First-principles data

Formula; Symmetry; System; Functional; Remark; Result; measured
baryte (BaSO4); -; -; HSE06; -; cell volume per atom 15 Å3/atom; volume 14.45 Å³/atom (diffraction)
CuCd(SeO3)2; P21/c; on the r2SCAN structure; r2SCAN0; -; calculated Eg^dir 5.43 eV; -
monoclinic Na2CdSnS4; C2; -; vdW-DF-cx; it relaxed far from the starting structure; calculated energy band gap 1.6 eV; -
argutite (GeO2); -; -; vdW-DF2; -; "rigidity modulus μ of the isotropic aggregate 106 GPa; isotropic modulus of elasticity E 264 GPa; Poisson's ratio (polycrystalline average) 0.243; elastic stiffness constant C11 217 GPa; elastic stiffness constant C12 122 GPa; elastic stiffness constant C13 124 GPa"; shear modulus 150.8 GPa (rutile structure, 298 K, isotropic average), Young's modulus 378 GPa (tetragonal), Poisson's ratio 0.26 (tetragonal), C11 337.2 GPa (single crystal, ultrasonics), C12 188.2 GPa (rutile structure, 298 K), C13 187.4 GPa (rutile structure, 298 K)